## CsSrH2F (P4/mmm), at 0.5 GPa
PBEsol results
volume per atom: 21.3 Å3/atom

## Pd5Sn7 intermetallic (I4mm), under uniaxial strain of -4.5% in the [100] direction
HSE06 results
calculated band gap Eg: 0.00 eV

## SrGa2 intermetallic (P6/mmm)
PBEsol results
density of electronic states g(E) within roughly 0.2 eV on either side of the Fermi level: 0.460 states/eV per atom
average Fermi velocity: 5.234 10⁵ m/s
isotropically averaged Drude plasma energy: 3.916 eV
ab-plane unscreened plasma frequency: 4.345 eV
bare c-axis plasma frequency ωp,c: 2.869 eV
bulk resistivity × MFP, directional mean: 19.48 10⁻¹⁶ Ω m²

## 8H-SiC (P63mc), -0.5% (0001) biaxial strain
Tersoff (force field) results
volume per atom: 10.0 Å3/atom
experiment: unstrained SiC (8-layer polytype, P63mc): volume 10.34 Å³/atom (diffraction)

## Ni2SiO4 (Fd-3m), +0.8% (110) biaxial strain
TASK results
largest on-site spin moment: 1.685 Bohr magnetons
experiment: Ni2SiO4 (Pnma): ordered moment 2.08 μB (for Ni, the larger of two sites' moments, at 2 K, by neutron diffraction, on a powder)

## CdZn3SeTe3 (Amm2), +1% (010) biaxial strain, out-of-plane dimension fixed
LDA results
total energy per atom referenced to zero strain: 2.138 meV per atom
average of the two in-plane principal stresses (tension taken as positive): 1.233 GPa

## Hf2Te3Se (Cm)
r²SCAN+D3(BJ) results
average nearest-neighbor distance around Se (CN = 3): 2.669 Å
average nearest-neighbor distance around Te (CN = 3): 2.881 Å

## KErTe2 (R-3m)
r2SCAN results
remark: doubtful: the cell isn't fully relaxed
volume per atom: 35.5 Å3/atom
experiment: volume 34.06 Å³/atom (diffraction)